Compound; Symmetry; Case; Theory; Remark; Result; experimental value
TiBiFe2O6; R3, rhombohedral; uniaxial strain ∥ [0001]: -2.25%; SevenNet-0 (machine-learned potential); not the ground state; volume per atom 11.9 A^3/atom; -
LaAu; Cmcm, orthorhombic; -; r²SCAN; -; "lattice parameter a 3.984 Å; cell length b 11.53 Å; unit-cell parameter c 4.818 Å; mass density 10.08 g/cm^3; average nearest-neighbor distance ⟨dNN⟩ 3.158 Å; distance from gold to the closest atom in its first coordination shell 3.143 Å"; a = 3.95, b = 11.2, c = 4.78 Å (on the paper's own axes)